Computed values

Cs3KRb2Au3I3 (Cm) by PET-MAD-S 1.6 (machine-learned potential) -> incompressibility 10 GPa
WRuCo2 (I-4m2) by PBEsol -> magnetic moment per atom 0.35 μB per atom
Ca2Ni3Au (R-3m) by HSE06 -> min. optical phonon freq. at Γ (imag. as negative) 103.2 1/cm
In3Ga2Al2Sb7 (I-4m2) by PET-MAD-S 1.6+D3(BJ) (machine-learned potential) (remark: without LO-TO splitting) -> maximum zone-center phonon frequency (no LO-TO splitting) 323 1/cm
PbSn3Te3Se (Amm2) by r2SCAN (remark: doubtful: the cells may differ in a second way, such as a distortion that only some of them made, so their differences needn't come from the stated change) -> mean NN distance 3.013 angstrom
AlAsGeSe (P3m1) by r2SCAN+D3(BJ) -> me* 0.43 mₑ
InGa2Al3Sb6 (P3m1) by PET-MAD-S 1.6+D3(BJ) (machine-learned potential) -> formation enthalpy -0.21 eV/atom
Co2SnGe2 (P-3m1) by vdW-DF-cx -> mean density of states in a window of roughly ±0.2 eV centred on EF 0.583 states/eV per atom
HfV2Rh9 (P-3m1), +1.6% biaxial strain in the (0001) plane, other dimensions held by r2SCAN-L -> mean density of states in a window of roughly ±0.4 eV centred on EF 0.789 states/eV per atom
SrGe2Te3 (P-3m1) by r2SCAN -> directional harmonic mean hole mass ⟨1/mh*⟩⁻¹ 0.389 mₑ
Cs2Ca2AsSb (P4mm) by r2SCAN -> cell volume per atom 40.5 A^3/atom
Ag3AuSe2 (R-3c) by HSE06 -> calculated direct gap Eg,dir 1.418 eV [lab value: Ag3AuSe2 (I4132): band gap 0.9 eV (powder, diffuse reflectance)]